We ran r2SCAN on orthorhombic TiAu4 (space group Pnma, #62) and found that its density is 16.33 g/cm³, its mean distance to the nearest neighbour is 2.784 Å, its lattice constant a is 4.981 Å, its lattice constant b is 4.816 Å, its lattice constant c is 14.17 Å and its shortest distance from Au to another atom is 2.762 Å.
When ScTa2Ga4 (space group I4/mmm) is calculated with HSE06, the lowest optical phonon at the zone centre (negative if imaginary) is 86.91 cm⁻¹.
When trigonal Fe2Co3Al (space group P-3m1, #164) is calculated with MACE-MPA-0 (machine-learned potential), the volume is 12 Å³/atom.
When triclinic C6H6N2O2Te (space group P-1, #2) (under biaxial strain of -2% in the (001) plane) is calculated with r2SCAN+D3(BJ), the mean electron mass is 2.44 m_e.
When orthorhombic YAuOS (space group Cmme, #67) is calculated with OFR2, the mean electron mass is 1.73 m_e.
We ran GW (G₀W₀@r2SCAN) on orthorhombic SnBr2 (space group Pnma, #62) and found that its computed smallest direct gap is 3.606 eV. Experiment gives it a band gap of 3.5 eV (single crystal, 300 K, optical absorption).
We ran HSE12s on MnAuSe4 (space group P2/m) (spins parallel) and found that its computed band gap is 0.0 eV.
When monoclinic PbTi3O7 (space group P2_1/m, #11) (-1% [100] uniaxial strain) is calculated with HSE06, the computed smallest direct gap is 3.639 eV.
We ran optB88-vdW on tetragonal Mg4ZnGa (space group P4/mmm, #123) (+3% [100] uniaxial strain) and found that its density of states within about 0.2 eV of the Fermi level is 0.365 states/eV per atom.
We ran HSE06 on rhombohedral Pb3Cd2S3Te2 (space group R3m, #160) (-1.5% [1-100] uniaxial strain) and found that its volume is 27 Å³/atom.
When tetragonal MgGa2Se4 (space group P-42m, #111) is calculated with TPSSh, the computed band gap is 2.1 eV. As measured, MgGa2Se4 (defect chalcopyrite-like, tetragonal, I-4) has a band gap of 2.96 eV (powder, 300 K, UV-Vis-NIR diffuse reflectance).
When rhombohedral SnReF6 (space group R-3, #148) is calculated with PBEsol, the density is 5.154 g/cm³, the mean distance to the nearest neighbour is 2.012 Å, the lattice constant a is 5.507 Å, the lattice constant c is 15.42 Å and the mean distance from the Sn site to its 6 nearest neighbours is 2.383 Å.